Compound, Space group, Theory, net spin moment [μ_B/atom], observed
LiUBr2Cl4, C2, r2SCAN+rVV10, 0.0, -
Sc2MnSi2, "P4/mbm, no. 127", r2SCAN, 0.0, -
Fe10O9F11, "P1, no. 1", r2SCAN+U, 0.0, -
V2NiIr9, P4/mmm, r2SCAN, 0.0, -
GdMg, P4/mmm, r2SCAN, 0.0, "GdMg (Pm-3m): net moment = 2.5 μB/atom (roughly, the net moment of a canted state, at a low temperature, by magnetisation measurements)"
CsZnAmTe3, "Cmcm, no. 63", r2SCAN+rVV10, 0.0, -
FePt4Ag, "P4/mmm, no. 123", r2SCAN, 0.7, -
SrGd2PtO5, P4/mbm, r2SCAN, 0.0, -
Li3Ce3HfSe8, "R-3m, no. 166", r2SCAN+rVV10, 0.2, -
Rb3UI2Cl6, C2/m, r2SCAN+U, 0.1, -
RbCa2NpBr8, P2/m, r2SCAN+U, 0.3, -
FePd7, "I4/mmm, no. 139", r2SCAN, 0.7, -
Ti6Co7Ga16, I4/mmm, r2SCAN, 0.1, -
SrIrCl6, "C2/c, no. 15", r2SCAN+rVV10, 0.1, -
ScCrSi, Pnma, r2SCAN, 0.0, -
MgCoNiGa, "F-43m, no. 216", r2SCAN, 0.0, -
HfCoC, "P-62m, no. 189", r2SCAN, 0.0, -
La3NiGe3, "C2/m, no. 12", r2SCAN, 0.2, -
LaIn2PuTe4, "P2/m, no. 10", r2SCAN+rVV10, 0.0, -
KNaMnCl4, "P2_1/m, no. 11", r2SCAN+U+rVV10, 0.0, -
Ti4Fe5Al, "P4/mmm, no. 123", r2SCAN, 0.0, -
ZnGe2VO6, "P2_1/c, no. 14", r2SCAN+U, 0.0, -
Cr2Fe3Rh4, "C2/m, no. 12", r2SCAN, 0.5, -
Cs2MnF6, Fm-3m, r2SCAN+U, 0.3, -